{"formula": "CoPd2Ni", "sg": "Cm", "xc": "TPSS", "net spin moment [μ_B/atom]": 0.83}
{"formula": "BiSbSe2Te", "case": "atomically thin sheet", "xc": "PBEsol", "cell length a [Å]": 4.136, "mean NN distance [Å]": 2.887, "thickness d from the bottommost to the topmost atom [Å]": 7.190}
{"formula": "Pb", "sg": "Im-3m", "xc": "PBEsol", "volume [Å³ per atom]": 30.5, "experiment": "Pb (Fm-3m): volume 30.32 Å³/atom (diffraction)"}
{"formula": "Tl3Mg intermetallic", "sg": "P6_3/mmc", "case": "+3% [11-20] uniaxial strain, lateral dimensions fixed", "xc": "WC", "remark": "doubtful", "N(E) within ~0.2 eV of EF [states/eV per atom]": 0.443}
{"formula": "titanium chromium nitride (TiCr3N4)", "sg": "Pm-3m", "xc": "PBEsol", "remark": "not the ground state", "maximum local spin moment [μB]": 2.318, "transverse wave speed cT in a polycrystalline solid [km s⁻¹]": 5.065, "θD from the mean sound velocity [K]": 813.1}
{"formula": "NaO", "sg": "P-62m", "case": "-1.6% biaxial strain in the (11-20) plane", "xc": "PBE0@PBE", "calculated direct gap Eg,dir [eV]": 5.105}
{"formula": "lithium strontium gallium phosphide (LiSrGaP2)", "sg": "I-4m2", "case": "-1% uniaxial strain parallel to [110]", "xc": "SevenNet-l3i5 (machine-learned potential)", "volume [Å³ per atom]": 20.1}
{"formula": "cubic perovskite BaO3Ti", "case": "(001) in-plane biaxial strain of -1.5%", "xc": "PBE", "strain energy [meV per atom]": 6.229, "avg. in-plane stress (+ = tension) [GPa]": -5.000}
{"formula": "HfV2MoN4", "sg": "P2/m", "case": "-2.4% biaxial strain in the (001) plane, other dimensions held", "xc": "SevenNet-l3i5 (machine-learned potential)", "strain energy [meV per atom]": 21.91, "avg. in-plane stress (+ = tension) [GPa]": -16.42}
{"formula": "vanadium tungsten sulfide (VWS4)", "sg": "P-3m1", "xc": "PBE+D3(BJ)", "formation energy per atom [eV atom⁻¹]": -0.97}
{"formula": "ordered Ge0.7Si0.3", "sg": "R3m", "case": "+3% uniaxial strain parallel to [0001]", "xc": "HSE06", "calculated direct gap Eg,dir [eV]": 0.902}
{"formula": "ordered BeSe0.75S0.25", "sg": "P-43m", "case": "-3% biaxial strain parallel to (111), zero out-of-plane strain", "xc": "GFN1-xTB (tight binding)", "remark": "without LO-TO splitting", "highest phonon wavenumber at q = 0 (without LO–TO splitting) [cm⁻¹]": 685}
{"formula": "Al3AsGa3Sb5", "sg": "P3m1", "xc": "PET-OMAD-S (machine-learned potential)", "G_Hill [GPa]": 27.83, "aggregate Young's modulus Y (VRH) [GPa]": 70.66, "C11 [GPa]": 92.83, "C12 [GPa]": 32.00, "C13 [GPa]": 27.57, "C33 [GPa]": 100.4}
{"formula": "BiMgSbSe4", "sg": "C2/m", "xc": "PBE", "minimum distance from Se to its nearest neighbors [Å]": 2.640, "d_max from Se to its first coordination shell [Å]": 3.161}
{"formula": "zirconium platinum selenide (ZrPtSe4)", "sg": "P2/m", "case": "at 2 gigapascals", "xc": "GFN1-xTB (tight binding)", "remark": "doubtful: it relaxed to a cell whose proportions differ from the given one's by over 8%", "N(E) within ~0.2 eV of EF [states/eV per atom]": 0.175}
{"formula": "Li3Bi intermetallic", "sg": "P6_3/mmc", "xc": "PET-OMat-S (machine-learned potential)", "remark": "without LO-TO splitting", "highest phonon wavenumber at q = 0 (without LO–TO splitting) [cm⁻¹]": 389}
{"formula": "ordered Ge0.75Si0.25O2", "sg": "C2/m", "case": "+2.25% [100] uniaxial strain, lateral dimensions fixed", "xc": "PBEsol", "mean NN distance [Å]": 1.836, "minimum distance from O to its nearest neighbors [Å]": 1.791, "d_max from O to its first coordination shell [Å]": 1.953}
{"formula": "hafnium zirconium titanium nitride (HfZrTiN3)", "sg": "P-3m1", "case": "P-3m1 atomic arrangement with 0% mixed pairs", "xc": "r²SCAN", "remark": "doubtful: it includes the strain energy of another functional's geometry", "total energy with respect to the P3m1-ordered phase [meV per atom]": 5.175}
{"formula": "scandium tantalum vanadium oxide (Sc2TaVO8)", "sg": "I-4", "case": "(001) in-plane biaxial strain of -2%", "xc": "r²SCAN", "out-of-plane strain normal to (001) [%]": 1.609}
{"formula": "BHf4NS2", "sg": "P-3m1", "xc": "PET-OMat-S (machine-learned potential)", "C44 [GPa]": 125.1}
{"formula": "titanium platinum silicide (TiPtSi)", "sg": "Pnma", "xc": "PBEsol", "cell length a [Å]": 6.299, "lattice parameter b [Å]": 3.780, "c [Å]": 7.327, "crystallographic density Dx [g/cc]": 10.32, "mean NN distance [Å]": 2.462, "minimum distance from Pt to its nearest neighbors [Å]": 2.381, "experiment": "a = 6.335, b = 3.801, c = 7.336 Å (powder XRD, on the paper's own axes)"}
{"formula": "hafnium tin sulfide (HfSnS4)", "case": "atomically thin sheet", "xc": "PBEsol", "mean NN distance [Å]": 2.540, "thickness d from the bottommost to the topmost atom [Å]": 2.924, "cell length a [Å]": 3.614, "lattice parameter b [Å]": 6.341, "⟨dNN⟩ (Hf site, 6-fold coordination) [Å]": 2.549}
{"formula": "titanium vanadium tantalum carbide (Ti2VTa2C5)", "sg": "R-3m", "case": "(0001) in-plane biaxial strain of +1.5%", "xc": "PET-MAD-S 1.6 (machine-learned potential)", "strain energy [meV per atom]": 6.144, "avg. in-plane stress (+ = tension) [GPa]": 6.356}
{"formula": "zinc-blende FeN", "sg": "F-43m", "case": "+0.8% uniaxial strain along [110]", "xc": "PBEsol", "lowest optical-branch frequency at the BZ center (negative for an imaginary mode) [cm⁻¹]": 644.2}